Formula	Space group	Case	Method	Remark	Result	observed
InBi	P4/nmm	(001) surface, 14.6 Å film	DFT-PBE	-	theoretical energy gap 0.00 eV	-
IrCoCdSi(110) surface	P4mm, no. 99	8.0 Å film	DFT-PBEsol	-	surface formation energy 1.84 J m-2	-
GaAlN₂(112̄0) surface	P3m1, no. 156	9.4 Å film	SCAN	-	VBM depth below vacuum 6.06 eV	-
Rb₂Pd₃Se₄(010) surface	Fddd, no. 70	11.3 Å film	DFT-r2SCAN	-	surface formation energy 0.78 J m-2	-
Zn₂STe	R3m, no. 160	neutral V_Zn (next to 3 S and 1 Te), 28-atom cell, from the pure elements	PBE+D3	doubtful: it includes the strain energy of another functional's geometry	formation enthalpy 2.07 eV	-
CuAu-I AlGaAs₂	-	neutral V_As, 32-atom cell	DFT (LDA)	doubtful	cell spin magnetic moment 0.000 Bohr magnetons; largest on-site spin moment 0.000 Bohr magnetons	-
LaYGeI2	R3m	sheet, 2 layers	DFT-HSE06	doubtful: the run may have ended in a false, metastable or unconverged electronic or spin state	VBM depth below vacuum 5.13 eV	-
titanium orthosilicate	C2/m, no. 12	-	DFT-r2SCAN	-	theoretical largest eigenvalue gap in the neighborhood of the Fermi level 2.988 eV; theoretical gap between the highest occupied and lowest unoccupied levels 2.988 eV	-
SnGeO₄(010) surface	Cmmm, no. 65	9.8 Å film	RPBE	-	VBM depth below vacuum 6.98 eV	-
4H-silicon carbide	-	Ga_Si (site 2 of 2), 1 in 16	DFT-PBEsol	-	a-axis lattice constant 3.086 Å; unit-cell parameter c 10.16 Å; average distance from the dopant site to its 4 nearest neighbors 1.989 Å; volumetric strain based on volume per atom 1.149 %	-
1T-titanium diselenide	-	nanosheet, 1 layer	DFT-PBE	-	E_vac − E_F 5.25 eV	-
epsilon-TiH2	I4/mmm	(101) surface, 5.0 Å film	DFT-PBE	doubtful: it includes the strain energy of another functional's geometry	surface formation energy 1.21 J m-2	-
Ta3TiC4	P4/mmm	neutral Ti vacancy, 32-atom cell, from the pure elements	DFT-PBEsol	-	formation enthalpy 6.03 eV	-
zirconium(IV) sulfide	P6₃mc, no. 186	nanosheet, 2 layers	r2SCAN+rVV10	-	VBM depth below vacuum 6.69 eV	ZrS2 (P-3m1): ionisation energy = 6.9 eV (single crystal, (001) face, photoemission threshold)
BiTaNbGe₂Sb	Imm2, no. 44	-	DFT-PBE	doubtful: it includes the strain energy of another functional's geometry	energy of mixing ΔE_mix (reference states: BiNb₂Ge₂Sb and BiTa₂Ge₂Sb, both in space group P4mm) -1.521 meV per atom	-
Ti₂GaAl	Pmmm, no. 47	-	DFT-r2SCAN	-	compression modulus 125 GPa	-